Calculated properties

low quartz (SiO2), P = 10 GPa by Vashishta (force field) (remark: without LO-TO splitting) -> highest zone-center phonon frequency 720 cm-1; vs lab value: SiO2 (P3221) at ambient pressure: highest zone-centre phonon 1157 cm⁻¹ (1.5 K, infrared reflectivity fit)
AlScO3 in P3m1 by PBE+D3(BJ) -> volume 11.1 Å³/atom; vs lab value: AlScO3 (Pnma): volume 9.30 Å³/atom (diffraction)
Mo3WS8 in Imm2, +1.5% biaxial strain in the (010) plane by HSEsol -> theoretical band gap 1.20 eV
LaBiGa2O6 in P4/mmm, P = 10 GPa by PBE0@PBE -> theoretical smallest direct gap 5.200 eV